Computed values

TaWMo2Si8 (Pmmm) / DFT (PBEsol) / formation enthalpy -0.54 eV per atom
PdNi4 (10-11) (R-3m), 6.7 Å slab / DFT (PBE) / magnetization M 0.63 μB/atom
La3FeO6 (R3) / PBEsol+U / calculated largest energy gap near the Fermi level 2.791 eV / calculated HOMO-LUMO gap 2.791 eV
Ge6Si17P (Cm) / DFT (r2SCAN) / calculated largest energy gap near the Fermi level 0.388 eV / calculated HOMO-LUMO gap 0.000 eV
wurtzite aluminium arsenide (P63mc), neutral point defect As_i, 48-atom cell, As-rich growth conditions / PET-OMat-S (machine-learned potential) / formation enthalpy 2.76 eV
MoV4Si3 (I4/mcm) / DFT-LDA / formation enthalpy -0.56 eV per atom
ZrTi3Si4 (Pm), point defect Mg_Ti (site 2 of 3), 1/12 substitution / DFT (PBE) / density of states N(E) averaged over approximately EF ± 0.4 eV 0.447 states/eV per atom
Sc3Al2N5 (Immm), (010) surface, 8.9 Å film / PET-OMat-S+D3(BJ) (machine-learned potential) / E_surf 1.56 J/m²
HfTa2C3 (P-3m1) / DFT (PBE) / unit-cell edge length a 3.204 Å / c-axis lattice parameter 7.841 Å
1T-hafnium(IV) sulfide (P-3m1), atomically thin sheet, 1 layer thick / DFT-LDA / valence band maximum below the vacuum level 6.49 eV
Sc3Cd (0001) (P63/mmc), 15.6 Å slab / DFT (PBE) / work function Φ 3.67 eV
PtTe (R-3m), neutral point defect V_Pt, 28 atoms/cell / DFT (PBEsol) / average nearest-neighbor outward relaxation at the defect site -0.326 Å / maximum displacement of a host atom from its unrelaxed position 0.402 Å
AlSb (P3m1), neutral Al vacancy, under -0.75% of biaxial strain in the (0001) plane, 36-atom cell / HSEsol / net spin magnetisation per cell 1 Bohr magnetons / maximum spin magnetic moment on a single atom 0.113 Bohr magnetons
NaBiS2 (R-3m) / DFT (PBE) / calculated electronic band gap 1.49 eV [measured: NaBiS2 (alloy, Fm-3m): band gap = 1.4 eV (nanostructure, optical absorption)]
MoCoSi (110) (F-43m), 3.9 Å slab / DFT (PBE) / E_surf 2.08 J/m²
InSb3Se4Te2, sheet / DFT (PBE) (remark: doubtful: it includes the strain energy of another functional's geometry) / formation enthalpy -0.22 eV per atom
InAlAsP (P3m1) / DFT (r2SCAN) / calculated electronic band gap 1.70 eV
rutile osmium(IV) oxide (001), 11.2 Å slab / DFT (PBEsol) / work function Φ 4.16 eV
Sn2Pt2Se3S5, sheet / DFT (r2SCAN) / calculated electronic band gap 1.06 eV
CdZn4S4Se (R3m) / DFT (PBE) / electron band mass 0.15 mₑ
TiPdSi2 (010) (P21/m), 7.0 Å slab / DFT (r2SCAN) / E_surf 1.43 J/m²
HfSiO4 (hafnium(IV) silicate) (F-43m), point defect B_Si, 1/4 substitution / DFT (PBEsol) (remark: doubtful: it includes the strain energy of another functional's geometry) / energy of substitution 3.97 eV
InBAsBi (11-20) (R3m), 4.1 Å slab / DFT (PBE) / conduction band minimum below the vacuum level 3.96 eV
Ga2TeSe (Cm), I substituting for Te (site 2 of 3), 1 in 9 / PBE+D3(BJ) / unit-cell edge length a 16.75 Å / b 3.995 Å / c-axis lattice parameter 10.08 Å / doped-site bond distance d_avg, averaged over the 3 nearest neighbours 2.844 Å / relative change in volume per atom 0.211 %
chalcopyrite cadmium tin diarsenide (I-42d) / DFT-LDA / volume per atom 27.1 Å³ per atom
SrAgNiAs2 (100) (I-4m2), 8.5 Å slab / DFT (PBEsol) / E_surf 0.79 J/m²
TiPtSeS2Te, atomically thin sheet / DFT (r2SCAN) (remark: doubtful: it includes the strain energy of another functional's geometry) / formation enthalpy -0.81 eV per atom
rocksalt gallium mononitride, neutral point defect O_i, 32-atom cell, Ga-rich growth conditions / r²SCAN+D3(BJ) (remark: doubtful: it includes the strain energy of another functional's geometry) / formation enthalpy 0.32 eV
SnGeS2 (Pmc21), atomically thin sheet, 2 layers thick / rev-vdW-DF2 / mh* (harmonic average over directions) 0.391 mₑ
Li2GaAlO4 (C2/m), (010) surface, 7.1 Å film / DFT (PBE) / valence band maximum below the vacuum level 5.78 eV
InGaSbAs (R3m) / PET-OMat-S+D3(BJ) (machine-learned potential) / formation enthalpy -0.14 eV per atom
2H-tungsten(IV) telluride (P63/mmc) / MS2 / mh* (harmonic average over directions) 0.458 mₑ